Computed values

Task: estimate the DFT-PBEsol result for GeMoSi₃Ti₃ in Pmm2, #25 (-1.2% biaxial strain in the (001) plane).
Answer: lattice constant a 3.457 Å, lattice constant b 4.369 Å, lattice constant c 7.611 Å, density 5.727 g/cm³, mean distance to the nearest neighbour 2.557 Å and shortest distance from Ge to its first shell of neighbours 2.607 Å

Q: What does DFT-r2SCAN give for HfKLaO₄ in P4/nmm, #129 (remark: doubtful)?
A: The hole mass (harmonic mean over directions) is 7.053 m_e.

Task: estimate the revPBE result for BiBr₆Cs₂Cu in P4/mmm, #123 (remark: doubtful).
Answer: density of states within about 0.2 eV of the Fermi level 0.178 states/eV per atom

Task: estimate the PBE+U result for K₃MnNa₃O₄ in P6₃mc, #186.
Answer: formation energy -1.46 eV/atom

Task: estimate the DFT-PBEsol result for ordered InP₀.₅As₀.₅ in Cm, #8 (+0.8% biaxial strain in the (001) plane).
Answer: longest distance from As to its first shell of neighbours 2.649 Å and strain normal to the (001) plane -0.502 %

Q: What does DFT-PBEsol give for ordered In₀.₇₅Al₀.₂₅N in Cm, #8?
A: The lowest optical phonon at the zone centre (negative if imaginary) is 88.30 cm⁻¹.

Task: estimate the DFT-r2SCAN result for ordered Ge₀.₂₅Si₀.₇₅O₂ in Fmm2, #42.
Answer: mean electron effective mass 0.62 m_e

Q: What does PET-MAD-S 1.6 (machine-learned potential) give for N₃Ti₂Zr in P2/m, #10?
A: The volume is 10.5 Å³/atom.

Q: What does DFT-PBEsol give for SiO2 in P6422 (-1.6% biaxial strain in the (0001) plane)?
A: The energy relative to the unstrained cell is 3.289 meV/atom and the mean in-plane stress, positive in tension is -2.281 GPa.

Task: estimate the LAK result for RbHSO4 in P21/c.
Answer: mean electron effective mass 0.50 m_e

Q: What does DFT-PBE give for SrCaVO4 in I4mm (-2.4% uniaxial strain along [001])?
A: The net magnetic moment is 0.11 μB/atom.

Q: What does DFT-PBE give for Ge₃N₄ in I4̄3d, #220?
A: The lowest optical phonon at the zone centre (negative if imaginary) is 143.4 cm⁻¹.

Q: What does MACE-MPA-0 (machine-learned potential) give for Cr₂MoN₄Ti in P2/m, #10?
A: The formation energy is -0.69 eV/atom.

Q: What does DFT-PBEsol give for a two-dimensional (2D) nanosheet of GeI₆Zn?
A: The lowest optical phonon at the zone centre (negative if imaginary) is -142.4 cm⁻¹.

Task: estimate the rev-vdW-DF2 result for Ga₂InP₃ in I4̄m2, #119 (-3.6% uniaxial strain along [100]).
Answer: volume 22.1 Å³/atom

Task: estimate the PBE+D3(BJ) result for PbSnAs2 in R3m (at 1 GPa).
Answer: lattice constant a 4.136 Å, lattice constant c 26.35 Å, density 6.072 g/cm³, mean distance to the nearest neighbour 2.653 Å, shortest distance from Pb to its first shell of neighbours 2.773 Å and longest distance from Pb to its first shell of neighbours 2.773 Å

Task: estimate the DFT-HSE06 result for wurtzite CdSe in P63mc (-2.4% biaxial strain in the (0001) plane).
Answer: calculated smallest direct gap 1.130 eV
Experiment gives unstrained CdSe (wurtzite, P63mc) a band gap of 1.75 eV (298 K).

Q: What does DFT-HSE06 give for Hf₃S₄Se₂ in P3̄m1, #164 (-1% biaxial strain in the (0001) plane) (remark: doubtful: the step to a band edge, which was taken from another method's bands, may not hold here)?
A: The calculated smallest direct gap is 1.681 eV.

Q: What does SevenNet-l3i5 (machine-learned potential) give for PdPt₃Zn₄ in Pmm2, #25 (+0.75% biaxial strain in the (001) plane)?
A: The volume is 14.9 Å³/atom.

Q: What does MACE-MPA-0+D3(BJ) (machine-learned potential) give for As₂BIn₇P₆ in Pm, #6?
A: The lowest optical phonon at the zone centre (negative if imaginary) is 37.43 cm⁻¹.

Task: estimate the Tersoff (force field) result for 4H-CSi (+3.6% biaxial strain in the (0001) plane).
Answer: energy relative to the unstrained cell 45.99 meV/atom and mean in-plane stress, positive in tension 18.46 GPa

Task: estimate the SevenNet-0 (machine-learned potential) result for AgLiMnS2 in I-4m2 (remark: not the ground state; without LO-TO splitting).
Answer: highest zone-center phonon frequency 445 cm-1

Task: estimate the vdW-DF-cx result for AgAuF₄ in I4/mcm, #140 (+1% biaxial strain in the (001) plane).
Answer: volume 14.9 Å³/atom
When unstrained AgAuF4 (I4/mcm) is measured, the volume is 15.12 Å³/atom (diffraction).

Q: What does DFT-PBE give for LaLuRu₆Si₄ in P6/mmm, #191 (at 3 GPa)?
A: The density of states within about 0.4 eV of the Fermi level is 0.794 states/eV per atom.

Task: estimate the DFT-PBE result for S₂Sb₂Te in I4/mmm, #139 (remark: doubtful).
Answer: density of states within about 0.2 eV of the Fermi level 0.145 states/eV per atom

Task: estimate the r2SCAN+rVV10 result for hexagonal InGaO3 in P63/mmc.
Answer: mean electron effective mass 0.22 m_e

Q: What does PBE+D3(BJ) give for a two-dimensional (2D) nanosheet of Sb₂Se₂Te (-1.6% biaxial strain in its plane)?
A: The hole mass (harmonic mean over directions) is 0.227 m_e.

Task: estimate the DFT-r2SCAN result for O₅TiW in Amm2, #38 (+2.4% biaxial strain in the (010) plane, other dimensions held).
Answer: energy relative to the unstrained cell 23.99 meV/atom and mean in-plane stress, positive in tension 11.64 GPa

Q: What does MACE-MPA-0 (machine-learned potential) give for OsCoNiSi6 in Imm2?
A: The lowest optical phonon at the zone centre (negative if imaginary) is 76.44 cm⁻¹.

Task: estimate the DFT (LDA) result for F₆GeHg in P4/mmm, #123.
Answer: formation energy -1.90 eV/atom

Task: estimate the DFT (LDA) result for wurtzite AlP (at 8 GPa).
Answer: static dielectric constant 10.3
In the lab, AlP (zincblende, F-43m) at ambient pressure shows a static permittivity of 9.8 (298 K).

Task: estimate the DFT-PBEsol result for InN₈Sc₆Y in C2/m, #12 (-1.5% biaxial strain in the (001) plane).
Answer: longest distance from Y to its first shell of neighbours 2.329 Å and strain normal to the (001) plane 0.893 %